DFT results

Q: What does hybrid DFT (HSE06) give for the hcp Co (0001) surface [#194] (thickness t = 6.0 Å) (remark: doubtful: the cells may be in different spin or electronic states, so their differences needn't come from the stated change)?
A: The workfunction is 4.4 eV.
In the lab, it shows a work function of 5.1 eV (hcp, (0001) face, 300 K, photoemission).

Task: estimate the HISS result for the Au1 Bi2 Sb1 (10-10) surface [#166] (thickness t = 3.7 Å).
Answer: workfunction 4.5 eV

Task: estimate the HSEsol result for a neutral vacant selenium site (Va_Se) (site 3 of 4) in a sheet of Se8 Ta3 W1 (36 atoms/cell) (remark: doubtful: a label or description may not fit the structure that was computed).
Answer: workfunction 5.7 eV

Task: estimate the DFT (LDA) result for the (010) surface of CaAu3Sn3 [P21/m] (4.7 Å film) (remark: doubtful).
Answer: workfunction 3.4 eV